Simulation summary

According to r2SCAN, TaLaN$_2$O [Fmmm, no. 69] ([100] axis strained uniaxially by +3%) has an average volume per atom of 13.4 Å³ per atom.
At the GAM level, CuPd$_5$Ti$_2$ [I4/mmm, no. 139] shows an average volume per atom of 15.4 Å³ per atom.
According to rev-vdW-DF2, Ta2VSnSe8 [P3m1] has an average volume per atom of 22.8 Å³ per atom.
According to HISS, AgCu$_4$Ir [P3m1, no. 156] ([11$\bar{2}$0] axis strained uniaxially by +1%) has an average volume per atom of 13.4 Å³ per atom.
According to r2SCAN+D3(BJ), C$_{16}$H$_{14}$IN$_3$S$_2$ [P1, no. 1] (3 GPa) has an average volume per atom of 9.6 Å³ per atom.
Measurements on Cu2As2O7 (C2/c) find a volume of 12.40 Å³/atom (293 K, diffraction). At the PET-OMat-S (machine-learned potential) level, Cu2As2O7 [C2/m] shows an average volume per atom of 13.3 Å³ per atom.
According to SCAN+rVV10, Pb$_2$Ag$_2$Y [I4/mmm, no. 139] has an average volume per atom of 24.5 Å³ per atom.
According to PET-OMAD-S (machine-learned potential), MgPbSSe [R3m, no. 160] has an average volume per atom of 22.8 Å³ per atom.
At the PBEsol level, Al$_2$Cu$_2$MgCa [P$\bar{3}$m1, no. 164] shows an average volume per atom of 18.4 Å³ per atom.
According to r2SCAN, Al$_4$Nb$_2$Lu [I4/mmm, no. 139] (+1% (001) biaxial strain) has an average volume per atom of 18.4 Å³ per atom.
At the PBEsol level, Sn$_2$InPd$_3$Sb$_6$ [R$\bar{3}$, no. 148] shows an average volume per atom of 24.1 Å³ per atom.
At the rev-vdW-DF2 level, Ta$_5$Te$_2$ [I4/mmm, no. 139] shows an average volume per atom of 21.2 Å³ per atom.
Experimentally, LaGaO3 (R-3c) has a volume of 11.91 Å³/atom (diffraction). According to MS0, rhombohedral lanthanum gallate [R$\bar{3}$c, no. 167] has an average volume per atom of 11.9 Å³ per atom.
According to PBEsol, Al$_2$Ru$_6$Ni$_3$Ir [P3m1, no. 156] has an average volume per atom of 12.9 Å³ per atom.
According to OFR2, AlNi$_7$ [Fm$\bar{3}$m, no. 225] has an average volume per atom of 10.6 Å³ per atom.
At the PBEsol level, Sn$_2$Ni$_3$Sb [Cmcm, no. 63] shows an average volume per atom of 16.7 Å³ per atom.
At the optPBE-vdW level, Al$_5$TaTi$_6$ [Cmmm, no. 65] shows an average volume per atom of 16.5 Å³ per atom.
According to SevenNet-l3i5 (machine-learned potential), NaLi$_2$Ba$_3$SbBi$_2$ [Cm, no. 8] has an average volume per atom of 34.8 Å³ per atom.
According to r2SCAN+rVV10, Al$_8$Ge [I4/mmm, no. 139] has an average volume per atom of 16.1 Å³ per atom.
At the PBEsol level, CuPt-ordered InGaSb2 [R3m] shows an average volume per atom of 31.6 Å³ per atom.
At the SevenNet-0+D3(BJ) (machine-learned potential) level, GaAlSTeSe [P1] shows an average volume per atom of 25.1 Å³ per atom.
According to r2SCAN, CdHgSeTe [P$\bar{4}$m2, no. 115] has an average volume per atom of 32.2 Å³ per atom.
At the PET-OMat-S+D3(BJ) (machine-learned potential) level, Sc$_2$SrS$_3$O [Cmc2$_1$, no. 36] (+1.5% (001) biaxial strain) shows an average volume per atom of 19.3 Å³ per atom.
According to PBEsol, IrCoRhV [Pmmm, no. 47] (+0.8% (001) biaxial strain) has an average volume per atom of 12.7 Å³ per atom.
According to r2SCAN, Al$_3$Co$_2$W$_3$ [P$\bar{6}$2m, no. 189] (+1.2% (11$\bar{2}$0) biaxial strain) has an average volume per atom of 14.4 Å³ per atom.
At the MACE-MPA-0 (machine-learned potential) level, Sn$_3$Ni$_4$Ti [I4/mmm, no. 139] shows an average volume per atom of 15.4 Å³ per atom.
At the PBEsol level, Hg$_3$SnS$_4$ [Fmm2, no. 42] shows an average volume per atom of 27.2 Å³ per atom.
At the HSE06 level, Al$_3$SbAs$_2$ [P$\bar{3}$m1, no. 164] shows an average volume per atom of 19.8 Å³ per atom.
At the SevenNet-l3i5 (machine-learned potential) level, monoclinic Sr₂ZrIrO₆ (strontium zirconium iridium oxide) [C2/m] (under 2 GPa) shows an average volume per atom of 13.3 Å³ per atom.
According to r2SCAN+rVV10, NbRe2Se2Te4 [P3m1] has an average volume per atom of 25.3 Å³ per atom.
At the r2SCAN level, GaAl$_2$In$_3$N$_5$P [Cm, no. 8] shows an average volume per atom of 14.5 Å³ per atom.
At the HSE06 level, Sc4As2Se3 [C2/m] (+1.5% uniaxial strain along [010]) shows an average volume per atom of 23.4 Å³ per atom.